Calculated properties

formula & symmetry & system & method & remark & result & measured \\
\hline
Pb$_{2}$FeO$_{3}$ & Immm, #71 & - & MACE-MPA-0 (machine-learned potential) & - & softest optical mode frequency at q = 0 (negative if unstable) -150.4 cm⁻¹ & - \\
ordered Ga$_{0.5}$Al$_{0.5}$N & P3m1, #156 & under biaxial strain of +1% in the (0001) plane & HSE06@PBE & - & calculated bandgap 3.8 eV & - \\
Mg3Al2N4 & C2/c & -3% uniaxial strain along [001] & PBE+D3(BJ) & - & volume 11 A^3/atom & - \\
LiCaP & P$\bar{6}$2m, #189 & under biaxial strain of +2% in the (0001) plane & AM05 & - & directional harmonic mean hole mass ⟨1/m$_{h}$*⟩⁻¹ 0.317 mₑ; elastic strain energy 4.756 meV atom⁻¹; mean biaxial stress (tension positive) 1.980 GPa & - \\
SrCaHfAlO$_{6}$ & F$\bar{4}$3m, #216 & under biaxial strain of -3% in the (001) plane & MACE-MPA-0 (machine-learned potential) & - & volume 12 A^3/atom & - \\
Zr$_{3}$Si$_{3}$N$_{8}$ & R3, #146 & - & AM05 & - & electron effective mass 1.06 mₑ & - \\
wurtzite magnesium telluride & - & under biaxial strain of +2.4% in the (0001) plane & PBE0@PBE & - & calculated smallest valence-to-conduction band gap at the same k-point 3.661 eV & unstrained MgTe (β, wurtzite, P63mc): band gap = 3.49 eV (direct) \\
CoNi3Si8 & Pm-3m & +1% biaxial strain in the (001) plane, other dimensions held & DFT (PBE) & - & mean nearest-neighbour (NN) spacing 2.344 Å; minimum distance from Si to its nearest neighbors 2.337 Å; longest Si–neighbour distance in the first coordination sphere 2.364 Å & - \\
BiGaO$_{3}$ & R3c, #161 & - & DFT (PBEsol) & - & volume 12 A^3/atom & - \\
Pt$_{3}$SSe$_{5}$ & R3, #146 & under biaxial strain of +3% in the (0001) plane & PBE+D3(BJ) & doubtful & electronic density of states near the Fermi level (within about 0.2 eV) 0.218 states/eV per atom & - \\
WMo$_{2}$CrN$_{4}$ & P3m1, #156 & under biaxial strain of -1.5% in the (0001) plane & MACE-MPA-0 (machine-learned potential) & - & volume 9 A^3/atom & - \\
sodium bismuth titanate & P4mm, #99 & under biaxial strain of +1.5% in the (001) plane & DFT-LDA & - & volume 12 A^3/atom & - \\
zinc telluride & P6$_{3}$mc, #186 & under biaxial strain of +2% in the (0001) plane & GLLB-SC & - & calculated bandgap 1.8 eV & unstrained ZnTe (F-43m): band gap = 2.26 eV \\
cubic perovskite lead titanate & - & - & revTPSS & doubtful: it includes the strain energy of another functional's geometry & formation energy -2.3 eV per atom & PbTiO3 (macedonite, P4mm): formation enthalpy = -1198.7 kJ/mol, or -2.4847 eV/atom (298.15 K) \\
hafnium silicate & C222$_{1}$, #20 & - & DFT (PBE) & - & electron effective mass 0.66 mₑ & - \\
TiNbSi$_{4}$ & Pmma, #51 & under biaxial strain of -3% in the (001) plane & r2SCAN meta-GGA & - & a-axis length 3.466 Å; b-axis lattice constant 3.425 Å; unit-cell edge length c 14.15 Å; density 5.003 g/cm³; mean nearest-neighbour (NN) spacing 2.446 Å; minimum distance from Si to its nearest neighbors 2.347 Å & - \\
Ba$_{2}$TiSnO$_{6}$ & P4/mmm, #123 & under biaxial strain of -2% in the (110) plane & DFT (PBE) & doubtful & directional harmonic mean hole mass ⟨1/m$_{h}$*⟩⁻¹ 1.152 mₑ; elastic strain energy 11.97 meV atom⁻¹ & - \\
AlBiFe2O6 & R3 & +1.5% uniaxial strain along [0001] & HSE06 hybrid DFT & - & calculated smallest valence-to-conduction band gap at the same k-point 2.679 eV; maximum atom-resolved spin moment 4.119 μB & - \\
Cr4GaAlC2 & P-6m2 & +0.5% biaxial strain in the (0001) plane & DFT (PBE) & - & strain perpendicular to the (0001) plane -0.334 % & - \\
K$_{2}$NaGaAs$_{2}$ & Ibam, #72 & - & WC & doubtful & directional harmonic mean hole mass ⟨1/m$_{h}$*⟩⁻¹ 0.359 mₑ & - \\
ordered SnS$_{1.75}$Se$_{0.25}$ & R3m, #160 & - & MACE-MPA-0+D3(BJ) (machine-learned potential) & - & softest optical mode frequency at q = 0 (negative if unstable) 54.45 cm⁻¹ & - \\
PbGeNAs & P3m1, #156 & at the lattice parameters of PbTiNAs & DFT (PBE) & - & electronic density of states near the Fermi level (within about 0.2 eV) 0.341 states/eV per atom; mean Fermi speed 8.488 10⁵ m/s & - \\
CuAl$_{3}$ & C2/m, #12 & +1.2% [100] uniaxial strain & DFT (PBEsol) & - & a-axis length 9.089 Å; b-axis lattice constant 2.788 Å; unit-cell edge length c 4.760 Å; density 4.061 g/cm³; mean nearest-neighbour (NN) spacing 2.659 Å; minimum distance from Cu to its nearest neighbors 2.643 Å & - \\
indium monotelluride & R3m, #160 & at the lattice parameters of InSe & PBE+D3(BJ) & - & softest optical mode frequency at q = 0 (negative if unstable) 35.52 cm⁻¹ & - \\